First-principles data

vdW-DF run on LaPdPb2 [Cmcm], on the lattice of LaPdSn2 finished: density of states within about 0.2 eV of the Fermi energy = 0.471 states/eV per atom
PBEsol run on Ti₂MnFeIr₂Al₂ [P4̄m2, #115] (remark: without LO-TO splitting) finished: top zone-centre optical mode = 396 cm⁻¹
HSEsol run on CrAs₂Se₆ [R3, #146], biaxially strained by +2.4% in the (0001) plane finished: largest local spin magnetic moment μ_spin = 2.998 μB
PBEsol run on H₃GaNF₃ [Aem2, #39] finished: volume = 9.0 Å³ per atom [experimental value: volume = 9.14 Å³/atom (diffraction)]
r²SCAN-L run on β-Cr₂N [P3̄1m, #162], uniaxial [11̄00] strain of +2% finished: calculated band-gap energy = 0.00 eV [experimental value: unstrained Cr2N (P-31m): band gap = 0 eV (metallic, no gap)]
HSE06+D3 run on ordered In₀.₇₅Ga₀.₂₅Se [R3m, #160], biaxially strained by -1% in the (0001) plane finished: calculated band-gap energy = 1.53 eV
PBEsol run on Co₂AgAl₃ [P3m1, #156], with the lattice vectors of Co₂CuAl₃ finished: average distance from each atom to its closest neighbor = 2.525 Å, mean bond length between the Ag site and its 12 nearest neighbours = 2.688 Å
rev-vdW-DF2 run on ordered MnClBr₀.₅I₀.₅ [R3m, #160], uniaxial [0001] strain of +0.5% finished: directional harmonic mean hole mass ⟨1/mh*⟩⁻¹ = 0.665 m0, largest local spin magnetic moment μ_spin = 4.430 μB, strain energy per atom = -0.013 meV/atom, uniaxial stress (+ tensile, − compressive) = 0.105 GPa
HSE06 run on K₂PdH₃Cl [Amm2, #38] finished: crystallographic density Dx = 2.641 g cm⁻³, average distance from each atom to its closest neighbor = 2.072 Å, a-axis length = 3.939 Å, b lattice parameter = 9.215 Å, c lattice constant = 7.730 Å, average distance from the H site to the atoms in its nearest-neighbour shell = 1.617 Å
PBEsol run on UIr₂Si₂ [P4/nmm, #129] (remark: not the ground state) finished: net magnetic moment μ = 0.21 μB/atom
PET-OMat-S (machine-learned potential) run on CoPd₂ [I4/mmm, #139] finished: Voigt–Reuss–Hill shear modulus = 70.79 GPa, Young's modulus (Voigt–Reuss–Hill average) = 184.1 GPa, c11 = 272.0 GPa, c12 = 71.95 GPa, c13 = 121.9 GPa, c33 = 209.4 GPa
PBEsol run on HgSbP [R3m, #160], with the lattice vectors of HgAsP finished: density of states within about 0.2 eV of the Fermi energy = 0.330 states/eV per atom, average electron speed at the Fermi level = 4.757 10⁵ m/s
SCAN run on FeGa₂ [P4/mmm, #123] (remark: not the ground state; doubtful: it includes the strain energy of another functional's geometry) finished: formation enthalpy = -0.11 eV per atom
r²SCAN run on CoNiCu₃Al₅ [P4mm, #99] finished: B0 = 152 GPa
r²SCAN run on CsBaP [P4/nmm] finished: formation enthalpy = -0.86 eV per atom
N12 run on Ni2Al3 [I4/mmm], -1.2% uniaxial strain along [100] finished: density of states within about 0.2 eV of the Fermi energy = 0.254 states/eV per atom, strain energy per atom = 0.625 meV/atom, uniaxial stress (+ tensile, − compressive) = -1.623 GPa